| formula | space group | system | method | atomic volume [Å3/atom] | observed |
|---|---|---|---|---|---|
| BaBi4O9 | P2/c, no. 13 | - | r²SCAN | 16 | - |
| CoSi31B16P16 | C2, no. 5 | - | r²SCANh | 15 | - |
| LiPuBi | P6_3/mmc, no. 194 | - | r²SCAN | 25 | - |
| Ba4O3 | R-3m, no. 166 | - | r²SCAN+rVV10 | 26 | - |
| Lu16NbV15O64 | I-4m2, no. 119 | - | r²SCAN | 13 | - |
| ScSbSe3 | R3m | - | r²SCAN+D4 | 26 | - |
| Ta5B6 | Cmmm, no. 65 | - | GGA-PBEsol | 11 | volume 10.61 Å³/atom (diffraction) |
| Nb3SiC | Cmcm, no. 63 | - | r²SCAN | 14 | - |
| La3ZrO | Pm-3m, no. 221 | - | r²SCAN+rVV10 | 26 | - |
| SrBiGaTiO6 | R3, no. 146 | - | r²SCAN+U | 12 | - |
| LuBi15O24 | P1, no. 1 | - | r²SCANh | 17 | - |
| LaVGe3 | P6_3/mmc, no. 194 | - | GGA-PBEsol | 19 | - |
| Ni16Ti7RuO32 | P-43m, no. 215 | - | HSE | 10 | - |
| CaFe2B6 | Immm, no. 71 | no spin | r²SCAN | 9 | - |
| SrZn2As2 | Pnma, no. 62 | - | r²SCAN | 22 | - |
| YGe2 | Cmmm, no. 65 | - | GGA-PBEsol | 21 | - |
| perovskite LuGaO3 | Pnma | - | r²SCAN+U | 11 | - |
| Ag2HgGeTe2S2 | C2 | - | r²SCAN+rVV10 | 27 | - |
| BaSrZrSnO6 | F-43m, no. 216 | - | r²SCAN+rVV10 | 14 | - |
| Sn7WO16 | Immm, no. 71 | - | r²SCANh | 12 | - |
| TaP | I4_1md, no. 109 | - | r²SCAN | 16 | - |
| Ca7Bi3N2 | Cmmm, no. 65 | - | r²SCAN | 25 | - |
| BaMg6Ga2 | P4/mmm, no. 123 | - | r²SCAN | 24 | - |
| BaAg3Sb2 | C2/m | - | r²SCAN+rVV10 | 26 | - |